PbZrO$_3$ (PZO) (P4mm)
functional: DFT (PBEsol)
volume: 14.3 Å³ per atom
expt.: PbZrO3 (Pbam): volume = 14.25 Å³/atom (300 K, diffraction)